Simulation summary

Calculations on Ni3AuCu2Sn2 (Pm) (biaxially strained by +1.2% in the (001) plane) with DFT-PBEsol yield a cell length a of 5.419 Å, a length of lattice vector b of 4.366 Å, a unit-cell parameter c of 5.356 Å, a density of 10.94 g cm⁻³, a mean nearest-neighbour distance of 2.585 Å and a minimum distance from Cu to its nearest neighbors of 2.512 Å.

Experiment gives unstrained LiNbO3 (R3c) a = 5.15, c = 13.865 Å (diffraction). Experiment gives unstrained LiNbO3 (trigonal 3m, R3c) a density of 4.64 g/cm³ (single crystal). Calculations on trigonal lithium metaniobate (-2% strain applied along the [11-20] axis) with DFT-PBEsol yield a cell length a of 5.126 Å, a unit-cell parameter c of 13.88 Å, a density of 4.723 g cm⁻³, a mean nearest-neighbour distance of 1.905 Å, a minimum distance from Nb to its nearest neighbors of 1.869 Å and a largest Nb–ligand distance in the first coordination shell of 2.146 Å.

With DFT-PBEsol, we obtain for Ta2NS (Amm2) (-1.2% uniaxial strain along [010]) a cell length a of 5.944 Å, a length of lattice vector b of 9.050 Å, a unit-cell parameter c of 6.106 Å, a density of 12.38 g cm⁻³, a mean nearest-neighbour distance of 2.161 Å and a minimum distance from N to its nearest neighbors of 1.981 Å.

Calculations on HgZn3S2Te2 (P3m1) (-0.5% biaxial strain in the (0001) plane) with DFT-PBEsol yield a cell length a of 4.073 Å, a unit-cell parameter c of 13.78 Å, a density of 6.005 g cm⁻³, a mean nearest-neighbour distance of 2.453 Å, a minimum distance from Hg to its nearest neighbors of 2.494 Å and a largest Hg–ligand distance in the first coordination shell of 2.747 Å.

Measurements on unstrained V5B2Si (I4/mcm) find a = 5.81, c = 10.79 Å (diffraction). With DFT-r2SCAN, we obtain for V5B2Si (I4/mcm) (-2% uniaxial strain along [110]) a cell length a of 5.710 Å, a unit-cell parameter c of 10.75 Å, a density of 5.773 g cm⁻³, a mean nearest-neighbour distance of 2.162 Å, a minimum distance from V to its nearest neighbors of 2.215 Å and a largest V–ligand distance in the first coordination shell of 2.687 Å.

Calculations on MnFeCo2 (Imm2) (+2.4% biaxial strain in the (001) plane) with DFT-PBEsol yield a cell length a of 2.858 Å, a length of lattice vector b of 4.053 Å, a unit-cell parameter c of 7.898 Å, a density of 8.300 g cm⁻³, a mean nearest-neighbour distance of 2.416 Å and a minimum distance from Fe to its nearest neighbors of 2.400 Å.

With DFT-PBE, we obtain for RuNbN2 (P3m1) a cell length a of 3.281 Å, a unit-cell parameter c of 5.407 Å, a density of 7.314 g cm⁻³, a mean nearest-neighbour distance of 1.988 Å, a minimum distance from N to its nearest neighbors of 1.914 Å and a largest N–ligand distance in the first coordination shell of 2.168 Å.

With DFT-r2SCAN, we obtain for NbHf3O8 (P2/m) a cell length a of 4.833 Å, a length of lattice vector b of 3.164 Å, a unit-cell parameter c of 9.640 Å, a density of 8.520 g cm⁻³, a mean nearest-neighbour distance of 2.057 Å and a lattice parameter β (conventional cell) of 90.48 °.

In experiments on unstrained Cu2ZnSnS4 (kesterite, I-42m), a = 5.427, c = 10.848 Å (powder, X-ray diffraction) and the density is 4.54 g/cm³ (powder, measured density, not X-ray, direct density measurement). Calculations on Cu2ZnSnS4 (copper zinc tin sulphide) (I-42m) (+1.6% strain applied along the [001] axis) with DFT-r2SCAN yield a cell length a of 5.371 Å, a unit-cell parameter c of 11.03 Å, a density of 4.588 g cm⁻³, a mean nearest-neighbour distance of 2.324 Å, a minimum distance from S to its nearest neighbors of 2.301 Å and a largest S–ligand distance in the first coordination shell of 2.441 Å.

With PBE+D3(BJ), we obtain for ordered In0.75Ga0.25Te0.5Se0.5 (P3m1) (biaxially strained by +0.5% in the (0001) plane) a cell length a of 4.134 Å, a unit-cell parameter c of 16.90 Å, a density of 5.492 g cm⁻³, a mean nearest-neighbour distance of 2.703 Å, a minimum distance from Ga to its nearest neighbors of 2.627 Å and a largest Ga–ligand distance in the first coordination shell of 2.697 Å.

Calculations on TaW (Cmmm) with DFT (LDA) yield a cell length a of 3.183 Å, a length of lattice vector b of 4.540 Å, a unit-cell parameter c of 4.465 Å, a density of 18.78 g cm⁻³ and a mean nearest-neighbour distance of 2.742 Å.

Calculations on Cu2CdSnO4 (C2/m) (biaxially strained by +1% in the (001) plane) with DFT-PBEsol yield a cell length a of 11.88 Å, a length of lattice vector b of 3.291 Å, a unit-cell parameter c of 5.869 Å, a density of 6.238 g cm⁻³, a mean nearest-neighbour distance of 1.920 Å and a minimum distance from O to its nearest neighbors of 1.836 Å.

Calculations on Li4CaN2 (I41/amd) (biaxially strained by +1.2% in the (001) plane) with DFT-PBEsol yield a cell length a of 3.783 Å, a unit-cell parameter c of 25.17 Å, a density of 1.767 g cm⁻³, a mean nearest-neighbour distance of 2.026 Å, a minimum distance from Li to its nearest neighbors of 1.892 Å and a largest Li–ligand distance in the first coordination shell of 2.166 Å.

Experiment gives PbTe (Fm-3m) a = 6.45 Å (cubic NaCl type, 300 K) and a density of 8.2 g/cm³ (altaite). Calculations on rock-salt lead monotelluride with DFT-PBE yield a cell length a of 6.554 Å, a density of 7.899 g cm⁻³ and a mean nearest-neighbour distance of 3.277 Å.

With DFT-PBE, we obtain for YVCoAu (Amm2) a cell length a of 4.427 Å, a length of lattice vector b of 3.264 Å, a unit-cell parameter c of 10.65 Å, a density of 8.539 g cm⁻³, a mean nearest-neighbour distance of 2.489 Å and a minimum distance from V to its nearest neighbors of 2.249 Å.

Calculations on Cu2TlSe2O10 (C2/m) (biaxially strained by +1.5% in the (001) plane) with DFT-PBEsol yield a cell length a of 9.599 Å, a length of lattice vector b of 6.163 Å, a unit-cell parameter c of 8.756 Å, a density of 4.770 g cm⁻³, a mean nearest-neighbour distance of 1.773 Å and a minimum distance from O to its nearest neighbors of 1.623 Å.

With PBE+U, we obtain for BaEu3F4Cl4 (P4mm) a cell length a of 4.235 Å and a unit-cell parameter c of 14.25 Å.

Calculations on ordered Sn0.25Ge0.75S (C2/m) (biaxially strained by -2% in the (001) plane) with DFT-r2SCAN yield a cell length a of 12.62 Å, a length of lattice vector b of 3.807 Å, a unit-cell parameter c of 6.989 Å, a density of 4.689 g cm⁻³, a mean nearest-neighbour distance of 2.583 Å and a minimum distance from Ge to its nearest neighbors of 2.491 Å.

When unstrained SrCd2As2 (P-3m1) is measured, a = 4.46, c = 7.42 Å. With DFT-PBEsol, we obtain for SrCd2As2 (P-3m1) (-2.4% biaxial strain in the (0001) plane) a cell length a of 4.335 Å, a unit-cell parameter c of 7.464 Å, a density of 6.320 g cm⁻³, a mean nearest-neighbour distance of 2.756 Å, a minimum distance from As to its nearest neighbors of 2.666 Å and a largest As–ligand distance in the first coordination shell of 3.115 Å.

Calculations on H2CdGeO4 (Pm) (biaxially strained by +0.5% in the (001) plane) with DFT-PBEsol yield a cell length a of 4.600 Å, a length of lattice vector b of 3.048 Å, a unit-cell parameter c of 5.129 Å, a density of 5.804 g cm⁻³, a mean nearest-neighbour distance of 1.401 Å and a largest Cd–ligand distance in the first coordination shell of 2.816 Å.

With DFT-PBE, we obtain for NaLuTi2O6 (Amm2) a cell length a of 7.705 Å, a length of lattice vector b of 5.445 Å, a unit-cell parameter c of 5.653 Å, a density of 5.457 g cm⁻³, a mean nearest-neighbour distance of 1.961 Å and a minimum distance from Na to its nearest neighbors of 2.465 Å.

With DFT-r2SCAN, we obtain for ordered Sn0.25Ge0.25Si0.5O2 (C2) (+1.6% strain applied along the [100] axis) a cell length a of 7.230 Å, a length of lattice vector b of 7.061 Å, a unit-cell parameter c of 7.173 Å, a density of 3.406 g cm⁻³, a mean nearest-neighbour distance of 1.660 Å and a minimum distance from Si to its nearest neighbors of 1.623 Å.

With DFT-PBE, we obtain for Ba2ZrTiO6 (P4/mmm) (-1% biaxial strain in the (001) plane) a cell length a of 5.765 Å, a unit-cell parameter c of 4.182 Å, a density of 6.091 g cm⁻³, a mean nearest-neighbour distance of 2.191 Å, a minimum distance from Ba to its nearest neighbors of 2.882 Å and a largest Ba–ligand distance in the first coordination shell of 2.921 Å.

With DFT-PBEsol, we obtain for Hf4CN3 (Cmmm) (+1.5% strain applied along the [010] axis) a cell length a of 6.385 Å, a length of lattice vector b of 9.174 Å, a unit-cell parameter c of 3.187 Å, a density of 13.66 g cm⁻³, a mean nearest-neighbour distance of 2.253 Å and a minimum distance from N to its nearest neighbors of 2.256 Å.